Calculations on antimonselite (Sb<sub>2</sub>Se<sub>3</sub>) (-3% biaxial strain in the (100) plane) with rVV10 (remark: without LO-TO splitting) yield a highest zone-center phonon frequency of 207 cm-1. In the lab, Sb2Se3 (Pnma) shows a highest zone-centre phonon of 213 cm⁻¹ (at 300 K, by Raman spectroscopy, on a single crystal).

With PET-OMat-S (machine-learned potential), we obtain for Cu<sub>3</sub>Pt (R-3m) (on the lattice of Cu3Ni) a lowest optical phonon at the zone centre (negative if imaginary) of -44.06 cm⁻¹.